DFT results

crystal & symmetry & system & theory & calculated band gap E$_g$ [eV] & measured \\
\hline
In3Sb2As & I4/mmm & +1.6% uniaxial strain along [110] & PBEsol & 0.00 & - \\
MnNiSeS & Pmm2 & +1% uniaxial strain along [010] & HSE06 & 0.00 & - \\
CsAlAsH & P3m1 & +2.4% biaxial strain in the (0001) plane & evGW@r2SCAN & 3.23 & - \\
SrZrTi2O7 & C2 & - & PBEsol & 3.92 & - \\
Sb2Al3PAs4 & Imm2 & - & HSE06 & 0.00 & - \\
TiPtTe$_4$ & P2/m & - & HSE06+D3(BJ) & 0.00 & - \\
SrZrSe$_3$ & Pnma & - & r2SCAN & 0.48 & - \\
Ga$_4$AlAs$_3$Sb$_2$ & Imm2 & -0.75% biaxial strain in the (100) plane & HSE06 & 1.02 & - \\
Co$_5$Pt$_4$Ni & P3m1 & - & MS-B86bl & 0.00 & - \\
WVTe$_4$ & Cm & - & rVV10 & 0.00 & - \\
Ta2O5 & P-1 & on the lattice of V2O5 & r2SCAN+D3(BJ) & 3.46 & Ta2O5 (phase not stated): band gap = 4.0 eV (n-type) \\
CaCoNiGa$_2$ & P4$_2$/mmc & - & HSE06 & 0.00 & - \\
bct In & - & +1% uniaxial strain along [001] & HSE12 & 0.00 & unstrained In (I4/mmm): band gap = 0 eV (a metal, no gap) \\
Zr$_3$Fe$_2$Co & P4/mmm & - & r2SCAN & 0.00 & - \\
Zr$_3$Ru$_3$GeSi$_2$ & P-62m & - & HSE06 & 0.00 & - \\
Y$_2$NbVO$_8$ & I-4m2 & - & PBEsol & 3.34 & - \\
KMnBiCl$_6$ & P312 & - & HSE06 & 4.58 & - \\
ZrPtSe$_3$Te & Cm & - & rev-vdW-DF2 & 0.00 & - \\
VSn$_4$S$_{10}$ & P-3m1 & on the lattice of VSn4Se10 & rVV10 & 0.00 & - \\
Cu$_3$In$_2$Sb & P4/mmm & - & HSE06 & 0.00 & - \\
IrIn$_2$ & Fm-3m & on the lattice of IrPb2 & r2SCAN & 0.00 & - \\
Sc$_5$Ag$_4$Cd & P4/mmm & - & LDA & 0.00 & - \\
Fe$_2$Co & P-3m1 & -1.2% biaxial strain in the (0001) plane & PBEsol+SOC & 0.00 & - \\
Mo4Ag3 & Fmmm & - & r2SCAN & 0.00 & - \\